SevenNet-0 (machine-learned potential) run on BaSrCdB2O6 (Cm) finished: atomic volume = 13.6 A^3/atom
PET-OMAD-S (machine-learned potential) run on Ti₄Pt₄SnSi₃ (P-43m) finished: atomic volume = 17.3 A^3/atom
DFT-r2SCAN run on Mg₂AlNbO₆ (R3) finished: atomic volume = 10.1 A^3/atom
WC run on MgCu₄Tl (F-43m) finished: atomic volume = 14.4 A^3/atom
TM run on YNi₄Cu (F-43m) finished: atomic volume = 13.0 A^3/atom
r²SCAN+SOC run on AgRhPt₂Al₄ (P4mm) finished: atomic volume = 14.5 A^3/atom
DFT-HSE06 run on CaPd2AgZn2 (P-3m1) finished: atomic volume = 18.6 A^3/atom
AM05 run on Ti2Cd (I4/mmm) finished: atomic volume = 17.5 A^3/atom; vs measured: volume = 18.36 Å³/atom (diffraction)